DFT results

At the r2SCAN level, MgHg6 (R-3, No. 148) shows a volume per atom of 24.8 Å3/atom. According to r2SCAN+rVV10, ordered Sn0.5Ge0.5Te (Pm, No. 6) has a volume per atom of 30.1 Å3/atom. According to r2SCAN+U, Fe2F9 (R32, No. 155) has a volume per atom of 12.0 Å3/atom. According to r2SCAN, Cu7Ni4Ti2VO14 (C2/m, No. 12) has a volume per atom of 10.9 Å3/atom. At the r2SCAN level, rubidium niobate (Cc, No. 9) shows a volume per atom of 15.5 Å3/atom. In the lab, RbNbO3 (P-1) shows a volume of 17.24 Å³/atom (diffraction). According to PBEsol, niobium diphosphide (C2/m, No. 12) has a volume per atom of 15.6 Å3/atom. According to r2SCAN, CoNi4Zn2Si8 (C2/m, No. 12) has a volume per atom of 13.1 Å3/atom. At the optB86b-vdW level, PoSe3 (P-3m1) shows a volume per atom of 27.4 Å3/atom. According to r2SCAN, Ni3ZnAl2 (P4/mmm) has a volume per atom of 11.7 Å3/atom. At the r2SCAN+rVV10 level, Cd2PI (Pna21, No. 33) shows a volume per atom of 31.6 Å3/atom. At the rev-vdW-DF2 level, BiAsSe2S (R3m, No. 160) shows a volume per atom of 25.0 Å3/atom. At the r2SCAN level, Mg3TaON3 (R3m, No. 160) shows a volume per atom of 10.0 Å3/atom.